Computed values

Calculations on C6HF5O [Cc] (-2% uniaxial strain along [100]) with rVV10 yield an electron effective mass of 0.64 m_e.

With PBEsol+DMFT, we obtain for CoPt [Amm2] a largest lasting moment of a d shell in the paramagnet of 1.427 μB, a largest instantaneous moment of a d shell of 1.857 μB and a mass enhancement of the quasiparticles of 2.859.

Calculations on CuAuNiSn2 [P3m1] (on the lattice of CuAuAgSn2) with PBEsol yield a mean distance to the nearest neighbour of 2.693 Å and a mean distance from the Ni site to its 11 nearest neighbours of 2.847 Å.

With PBEsol+U+SOC, we obtain for GdVO4 [I41/amd] a magnetic moment of 1.16 μB/atom.

With r²SCAN, we obtain for MgSnO3 [Cmcm] a calculated band gap of 2.78 eV. Measurements on MgSnO3 (phase not stated) find an optical gap of 3.38 eV (film, direct allowed, spray-deposited from 1:1 Mg:Sn solution, annealed at 500 C, Tauc plot).

With HSE06, we obtain for LaMnAl6 [P4/mmm] (spins alternating (110) planes) a density of states within about 0.4 eV of the Fermi level of 0.384 states/eV per atom and a largest spin moment on one atom of 3.422 μB.

Calculations on Pb6Si3C [R3m] with r²SCAN yield a volume of 29.9 Å³/atom.

With TASK, we obtain for cubic CsPbBr3 a hole mass (harmonic mean over directions) of 0.187 m_e. In the lab, CsPbBr3 (Pnma) shows a hole mass of 0.24 m_e (single crystal, angle-resolved photoelectron spectroscopy).

With HSEsol, we obtain for BiSe2 [C2/m] (+1.5% biaxial strain in the (001) plane) a calculated smallest direct gap of 1.198 eV.

Calculations on GaAl5P6 [P31m] (-0.5% uniaxial strain along [11-20]) with SevenNet-l3i5 (machine-learned potential) yield an energy relative to the unstrained cell of 0.187 meV/atom and a uniaxial stress, positive in tension of -0.572 GPa.

Calculations on C5FeTe5 [C2/c] with MS-PBEl yield a calculated band gap of 0.64 eV.

With WC, we obtain for RuPtNiAl [F-43m] a mean Fermi velocity of 1.651 10⁵ m/s.

With r²SCAN, we obtain for Hf2TiO5 [Cmc21] (at 8 GPa) (remark: doubtful: the cell's symmetry or starting geometry may have kept it from a lower structure) a longest distance from Hf to its first shell of neighbours of 2.213 Å and a change in volume of -6.857 %.

Calculations on SrPtGa6 [P4/mmm] with AM05 (remark: doubtful: it includes the strain energy of another functional's geometry) yield a formation energy of -0.51 eV/atom.

With vdW-DF-cx, we obtain for Li2CaY3S6 [C2/m] a formation energy of -2.22 eV/atom.

With PBEsol+SOC, we obtain for Fe3CoPdNi [P4mm] a magnetic moment of 1.84 μB/atom.

With PET-OMAD-S (machine-learned potential), we obtain for Al3B4N5As2 [Imm2] a lowest optical phonon at the zone centre (negative if imaginary) of 93.84 cm⁻¹.

With HSE06, we obtain for Rb3ErV2O8 [P-3m1] (+2.4% biaxial strain in the (11-20) plane) (remark: not the ground state) a largest spin moment on one atom of 2.958 μB.

Calculations on In4BAs3Sb2 [R3m] with PET-OMat-S (machine-learned potential) yield a volume of 28.7 Å³/atom.

Calculations on Cd2ZnC10N4O8H14Cl4 [P-1] with HSE06 yield a volume of 12.9 Å³/atom.

Calculations on La3S4 [I-43d] with TM (remark: doubtful: it includes the strain energy of another functional's geometry) yield a formation energy of -2.34 eV/atom. As measured, it has a formation enthalpy of -401 kcal/mol (298 K).

Calculations on C14H14Cl2CdN2O [P-1] with r²SCAN+D4 (remark: doubtful) yield a hole mass (harmonic mean over directions) of 2.467 m_e.

Calculations on Pt3AgCu4 [Pmm2] with PBEsol yield a lattice constant a of 2.703 Å, a lattice constant b of 7.485 Å, a lattice constant c of 5.346 Å, a density of 14.54 g/cm³ and a mean distance to the nearest neighbour of 2.567 Å.

With v2-sregTM, we obtain for Sn3ZrS3Se5 [P3m1] an electron effective mass of 0.52 m_e.

Calculations on PdCo3SiGe3 [Cm] (-2.4% biaxial strain in the (100) plane) with PBEsol yield a density of states within about 0.2 eV of the Fermi level of 0.490 states/eV per atom, an energy relative to the unstrained cell of 10.43 meV/atom and a mean in-plane stress, positive in tension of -5.471 GPa.

With r²SCAN, we obtain for Hg5ZnSe5Te [P3] a volume of 29.3 Å³/atom.

With PBEsol, we obtain for Ag2InAsS4 [Ama2] a formation energy of -0.19 eV/atom.

With TPSS, we obtain for Nb2MoRu [P4/mmm] (on the lattice of Nb2MoCo) a density of states within about 0.2 eV of the Fermi level of 0.469 states/eV per atom.

With PBEsol, we obtain for Ta2CoIrGe2 [Pmc21] (+2.4% biaxial strain in the (100) plane, other dimensions held) an energy relative to the unstrained cell of 26.70 meV/atom and a mean in-plane stress, positive in tension of 11.76 GPa.

Calculations on Mg2La3AlO8 [Amm2] with MGGAC yield a calculated smallest direct gap of 2.898 eV.

With PBEsol, we obtain for NbPt2Al [Fm-3m] a density of states within about 0.2 eV of the Fermi level of 0.776 states/eV per atom and a mean Fermi velocity of 4.457 10⁵ m/s.

Calculations on FeNi2Ga [Fm-3m] (spins up-up-down-down) with optB86b-vdW yield a magnetic moment of 0.00 μB/atom. In the lab, FeNi2Ga (orthorhombic martensite) shows a saturation moment per atom of 0.792 μB (5 K).